PBEsol predicts that O6 Te1 W1 in R32, #155 ((2+2) SL) has a hole effective mass (harmonic mean over directions) of 4.277 m_0, a G_H of 98.31 GPa, a Hill-averaged Young's modulus of 205.8 GPa, a Poisson's ratio (Hill) of 0.047, a polycrystalline longitudinal elastic wave velocity v_l of 5.477 km s⁻¹ and a S-wave velocity of the polycrystalline material of 3.776 km s⁻¹.

PBEsol predicts that Al2 Ga1 In1 N4 in P3m1, #156 ((3+3) SL) has a D_calc of 5.144 g/cm3, a mean nearest-neighbor separation of 1.929 Å, an a of 3.223 Å, a unit-cell parameter c of 31.70 Å, an avg. distance from Ga to its 4 NNs of 1.964 Å and an avg. distance from In to its 4 NNs of 2.099 Å.

HSE06@PBE predicts that a 2D slab of ordered GaSe₀.₅S₀.₅ has a computed bandgap energy of 3.14 eV.

PBEsol predicts that AlGaPAs in Pmm2 (1 + 1 superlattice) has a hole effective mass (harmonic mean over directions) of 0.212 m_0.

PBE+D3(BJ) predicts that a 2D slab of Bi2 Se2 Te1 (2L, parallel, top-layer Se over bottom-layer Bi) has an adhesion energy between the two layers of 0.342 J/m^2.

r2SCAN gives Ag1 Al1 in Pbcm, #57 ((2+2) SL) a D_calc of 6.855 g/cm3, a mean nearest-neighbor separation of 2.706 Å, an a of 5.509 Å, a lattice parameter b of 4.948 Å, a unit-cell parameter c of 9.586 Å and an avg. distance from Ag to its 12 NNs of 2.865 Å.

Experiment gives WB2 (P63/mmc) a band gap of 0 eV (metallic, no gap). WC gives ω-tungsten diboride a computed bandgap energy of 0.00 eV.

LDA predicts that ordered Mo₀.₅W₀.₅O₃ in P2₁/m, #11 ((2+2) SL) has a mean atomic volume of 13.6 Å³/atom.

LDA gives As1 B2 Sb1 in R3m, #160 a formation enthalpy of 0.25 eV/atom.

PBE+D3(BJ) predicts that a 2D slab of Br1 P1 Zn2 (remark: doubtful) has a valence band maximum below the vacuum level of 4.28 eV.

revPBE gives Li2 Nb2 O7 Sr1 in I4/mmm, #139 a hole effective mass (harmonic mean over directions) of 1.652 m_0.

r2SCAN gives a 2D slab of Se1 Te1 W1 (bilayer, parallel stacking, Te above a hollow site) (remark: doubtful) a valence band maximum below the vacuum level of 5.47 eV.

PBE+D3(BJ) gives a 2D slab of S1 Se1 W1 (bilayer, parallel stacking, S above a hollow site) (remark: doubtful) a valence band maximum below the vacuum level of 4.25 eV.

HSEsol gives a 2D slab of Bi1 Sb1 Se2 Te1 (two monolayers stacked with a 180° twist, selenium above tellurium) (remark: doubtful) a valence band maximum below the vacuum level of 5.65 eV.

rev-vdW-DF2 gives Sn2SeS in P21/c (2 + 2 superlattice) an avg. distance from S to its 3 NNs of 2.686 Å and an avg. distance from Se to its 3 NNs of 2.810 Å.

SevenNet-0 (machine-learned potential) gives In1 K1 O1 Se1 in Pmm2, #25 a formation enthalpy of -1.11 eV/atom.

PBE gives K1 Na1 Nb1 O6 Ta1 in R3, #146 ((1+1) SL) a mean atomic volume of 12.9 Å³/atom.

PBEsol gives CsNiCl3-type cesium cadmium bromide an electron band mass of 0.31 m_0.

PBE+D3(BJ) gives Nb1 Se4 W1 in P6̄m2, #187 a D_calc of 8.034 g/cm3, a mean nearest-neighbor separation of 2.562 Å, an a of 3.345 Å, a unit-cell parameter c of 12.64 Å and an avg. distance from Se to its 3 NNs of 2.562 Å.

PBE gives In1 Sn1 in P4/nmm, #129 ((2+2) SL) a mean density of states in a window of roughly ±0.4 eV centred on E_F of 0.466 states/eV per atom, a Drude ħω_p (rms average over x, y and z) of 8.512 eV, an ω_p (basal plane) of 8.716 eV, an unscreened plasma frequency along c of 8.089 eV, a directionally averaged resistivity–mean free path product of 9.146 10⁻¹⁶ Ω m² and a ρλ perpendicular to the c-axis of 8.734 10⁻¹⁶ Ω m².

rVV10 predicts that Ge4S2TeSe in Pm (1 + 1 superlattice) has a K_0 of 28 GPa.

PBEsol predicts that a sheet of CdSiSeTe2 (two layers, turned 180°, Te over Te) (remark: doubtful) has a work function φ of 4.47 eV.

LDA predicts that a 2D slab of Bi2 Mn1 Te4 (two monolayers stacked with a 180° twist, tellurium above bismuth) (remark: doubtful) has an E_vac − E_CBM of 4.55 eV.

PET-OMAD-S (machine-learned potential) predicts that Li3 P1 S2 Se2 in Fmm2, #42 ((1+1) SL) has a G_H of 9.40 GPa, a Hill-averaged Young's modulus of 25.65 GPa, a highest Γ-point phonon frequency of the simulation cell of 514.4 cm-1, a Poisson's ratio (Hill) of 0.364, a polycrystalline longitudinal elastic wave velocity v_l of 4.000 km s⁻¹ and a S-wave velocity of the polycrystalline material of 1.851 km s⁻¹.

rSCAN predicts that Pd1 Pt1 Se2 Te2 in P2/m, #10 ((1+1) SL) has a mean density of states in a window of roughly ±0.4 eV centred on E_F of 0.376 states/eV per atom.

GW (G0W0 from PBE) predicts that ordered Si₀.₅Ge₀.₅O₂ in F4̄3m, #216 ((1+1) SL) has a computed bandgap energy of 7.84 eV.

r2SCAN predicts that C1 Hf2 N1 in C2/m, #12 has an a of 10.75 Å, a lattice parameter b of 3.243 Å, a unit-cell parameter c of 5.615 Å, a D_calc of 13.19 g/cm3, a mean nearest-neighbor separation of 2.275 Å and a cell angle beta (conventional cell) of 100.0 deg.

rev-vdW-DF2 gives a 2D slab of molybdenum ditelluride (bilayer, parallel stacking, Te above a hollow site) (remark: doubtful) a valence band maximum below the vacuum level of 5.02 eV.

PBEsol gives Al2 Ba1 Pt2 Sr1 in Pmm2, #25 ((2+2) SL) a D_calc of 7.269 g/cm3, a lattice parameter b of 4.807 Å, an avg. distance from Ba to its 12 NNs of 3.467 Å and an avg. distance from Sr to its 12 NNs of 3.435 Å.

r2SCAN gives Ga1 Hf2 Pt1 in Pmmm, #47 a mean density of states in a window of roughly ±0.4 eV centred on E_F of 0.751 states/eV per atom.

PET-OMat-S+D3(BJ) (machine-learned potential) predicts that Fe1 S1 Se1 in P2/m, #10 ((1+1) SL) has a Debye temperature from elastic constants of 565.8 K.

WC predicts that Fe1 Mn1 Ni1 in I4mm, #107 (remark: not the ground state; doubtful: the run may have ended in a false, metastable or unconverged electronic or spin state) has a total magnetic moment per atom of 1.21 μ_B/atom.